hexagonal zinc metatitanate, biaxial ε_∥ = +1.2%, (112̄0) plane
functional: MACE-MPA-0 (machine-learned potential)
V/N: 10.9 Å³ per atom

cubic CaNbO₃
functional: PBE
V/N: 13.0 Å³ per atom

MgBe₂As₂ [P3̄m1]
functional: LDA
lowest optical phonon frequency at Γ (imaginary shown as negative): 98.18 cm⁻¹
average electronic part of the relative permittivity: 10.66
isotropically averaged refractive index n(λ → ∞): 3.265

Na3LiS4 [P3m1], +1% biaxial strain in the (0001) plane
functional: PET-OMat-S (machine-learned potential)
V/N: 21.6 Å³ per atom

ordered SnS₀.₂₅Se₀.₇₅ [Pmm2]
functional: rev-vdW-DF2
computed energy band gap: 0.26 eV
measured: SnS0.25Se0.75 (alloy, Pnma): band gap 0.99 eV (77 K)

ordered In₀.₂Ga₀.₈As₀.₂Sb₀.₈ [R3m]
functional: PBE
density of states within about 0.2 eV of the Fermi energy: 0.050 states/eV per atom

ordered In₀.₅Al₀.₅Sb [R3m], -3% axial strain in the [0001] direction
functional: PBE0@PBE
computed min. direct gap: 1.386 eV

GeO2 [I41/amd]
functional: AM05
V/N: 10.6 Å³ per atom
measured: GeO2 (P42/mnm): volume 9.26 Å³/atom (diffraction)